Calculated properties

With HSE, we obtain for Zn2PBr (I-42d) a computed min. direct gap of 2.885 eV.
With revTPSS, we obtain for NbMnFe (Imma) (remark: doubtful: it includes the strain energy of another functional's geometry) a formation energy from the elements of -0.11 eV per atom.
Experimentally, Mg3N2 (Ia-3) has a band gap of 2.8 eV. With HSE, we obtain for Mg3N2 (P63/mmc) a computed bandgap of 2.53 eV.
Calculations on AlB2-type TiB2 ([11-20] axis strained uniaxially by -1.5%) with CHGNet 0.3.0 (machine-learned potential) yield a min. optical phonon freq. at Γ (imag. as negative) of 223.5 1/cm.
With GGA-PBEsol, we obtain for Nb4W5 (P-3m1) an elastic stiffness constant C44 of 112.0 GPa, a VRH Poisson's ratio of 0.327, a longitudinal sound velocity v_l (polycrystalline) of 5.174 km s⁻¹, a shear sound speed (polycrystalline) of 2.623 km s⁻¹ and an elastic Debye temperature θ_D of 344.6 K.
In experiments on KZnF3 (Pm-3m) at ambient pressure, a = 4.055 Å. In experiments on KZnF3 (cubic perovskite, Pm-3m) at ambient pressure, the density is 4.024 g/cm³ (295 K, X-ray density). Calculations on cubic perovskite KZnF3 (external pressure of 15 GPa) with HSE yield a lattice constant a of 3.893 Å, a theoretical density of 4.544 g cm⁻³, a mean nearest-neighbour distance of 2.108 Å, a shortest bond length from K to its first coordination sphere of 2.753 Å, a maximum distance from K to its first-shell neighbors of 2.753 Å and a ΔV/V of -13.07 %.
With PET-OMat-S (machine-learned potential), we obtain for SrAg2PbGe (Imm2) a bulk modulus K of 45 GPa.
With GGA-PBEsol, we obtain for Ti2TaAl (Fm-3m) a formation energy from the elements of -0.18 eV per atom.
Calculations on MgZr2N (R-3m) with DFT-LDA yield a formation energy from the elements of -1.10 eV per atom.
With GGA-PBEsol, we obtain for Pb6HfO8 (Fm-3m) (remark: without LO-TO splitting) a highest Γ-point phonon frequency of 545 1/cm.
With MACE-MPA-0 (machine-learned potential), we obtain for CaAgO2 (C2/m) (remark: doubtful) a Hill shear modulus of 26.57 GPa, an aggregate Young's modulus Y (VRH) of 72.33 GPa, a highest Γ-point phonon frequency of the simulation cell of 415.6 1/cm, a VRH Poisson's ratio of 0.361, a longitudinal sound velocity v_l (polycrystalline) of 4.755 km s⁻¹ and a shear sound speed (polycrystalline) of 2.217 km s⁻¹.
With PET-MAD-S 1.6 (machine-learned potential), we obtain for Ge2SiN4 (R3m) an average lattice thermal conductivity at 300 K of 40.37 W/(m·K), a lattice thermal conductivity κ_⊥ (normal to c) at 300 K of 37.58 W/(m·K), a κ_ph ∥ c at 300 K of 45.94 W/(m·K) and a directionally averaged lattice thermal conductivity at 300 K without isotope scattering of 43.25 W/(m·K).